Computed values

Task: estimate the PBE result for rhombohedral ordered LiTa$_{0.5}$Nb$_{0.5}$O$_{3}$ (space group R-3).
Answer: atomic volume 10.9 Å3/atom

Q: What does r2SCAN give for orthorhombic cobalt aluminide (space group Pnma)?
A: The atomic volume is 11.9 Å3/atom.

Task: estimate the r2SCAN result for In4AlN5 (space group R3m).
Answer: atomic volume 14.6 Å3/atom

Task: estimate the TPSS result for trigonal InAl$_{2}$Sb$_{2}$As (space group P3m1).
Answer: atomic volume 29.4 Å3/atom

Task: estimate the r2SCAN result for tetragonal ordered ZnS$_{0.4}$Se$_{0.4}$Te$_{0.2}$ (space group I-4m2).
Answer: atomic volume 22.5 Å3/atom

Task: estimate the PBE result for GeSi9 (space group R3m) (+1% uniaxial strain along [1-100]).
Answer: atomic volume 20.8 Å3/atom

Q: What does PET-OMat-S (machine-learned potential) give for tetragonal TiMoRh$_{3}$Co$_{3}$ (space group P4mm) (under biaxial strain of +0.8% in the (001) plane)?
A: The atomic volume is 13.0 Å3/atom.

Q: What does PBEsol give for ZrTaWN3 (space group P3m1) (at 10 GPa)?
A: The atomic volume is 10.4 Å3/atom.

Task: estimate the PBE+U result for orthorhombic CsYV$_{2}$O$_{7}$ (space group Pmc2$_{1}$).
Answer: atomic volume 13.9 Å3/atom

Q: What does PBEsol give for monoclinic HfTa (space group Cm)?
A: The atomic volume is 19.5 Å3/atom.

Q: What does PBE give for tetragonal Cu$_{2}$NiO$_{3}$ (space group P4$_{2}$/mmc) (-1.2% strain applied along the [110] axis)?
A: The atomic volume is 10.9 Å3/atom.

Q: What does PET-MAD-S 1.6 (machine-learned potential) give for Ga3Al2N2As3 (space group Imm2)?
A: The atomic volume is 17.4 Å3/atom.

Task: estimate the LDA result for orthorhombic NbMo (space group Cmmm) (P = 16 GPa).
Answer: atomic volume 15.0 Å3/atom

Q: What does SCAN give for rhombohedral Ti$_{4}$VCN$_{4}$ (space group R3m)?
A: The atomic volume is 9.4 Å3/atom.

Q: What does PET-OMat-S+D3(BJ) (machine-learned potential) give for HfTi3O8 (space group C2/m) (-1.5% uniaxial strain along [001])?
A: The atomic volume is 11.0 Å3/atom.

Q: What does r2SCAN give for tetragonal NaBa$_{2}$Ta$_{3}$O$_{10}$ (space group P4/mmm)?
A: The atomic volume is 15.2 Å3/atom.

Q: What does r2SCAN+rVV10 give for trigonal GaAlBN$_{3}$ (space group P3m1)?
A: The atomic volume is 9.2 Å3/atom.

Task: estimate the vdW-DF result for cubic Zn$_{2}$PdAl (space group F-43m).
Answer: atomic volume 15.4 Å3/atom

Q: What does PBE give for TiW2Ta2 (space group Cm) (-3.6% uniaxial strain along [001])?
A: The atomic volume is 16.8 Å3/atom.

Q: What does SevenNet-0 (machine-learned potential) give for petedunnite (CaZnSi2O6) (space group C2/c)?
A: The atomic volume is 11.6 Å3/atom.
Experimentally, it has a volume of 11.10 Å³/atom (298 K, diffraction).

Task: estimate the GFN1-xTB (tight binding) result for trigonal ordered InP$_{0.25}$As$_{0.5}$Sb$_{0.25}$ (space group P3m1) (P3m1 configuration, 30% heteroatomic pairs).
Answer: atomic volume 29.1 Å3/atom

Q: What does MACE-MPA-0 (machine-learned potential) give for Ag (space group Fm-3m)?
A: The atomic volume is 18.0 Å3/atom.
Experiment gives it a volume of 17.05 Å³/atom (293 K, diffraction).

Task: estimate the SevenNet-0 (machine-learned potential) result for tetragonal MoTiTe$_{4}$ (space group P4/mmm).
Answer: atomic volume 25.7 Å3/atom

Task: estimate the PET-OMAD-S (machine-learned potential) result for 4H-silicon carbide (space group P6$_{3}$mc) (under biaxial strain of -0.8% in the (11-20) plane).
Answer: atomic volume 10.2 Å3/atom
In the lab, unstrained SiC (R3m) shows a volume of 10.35 Å³/atom (diffraction).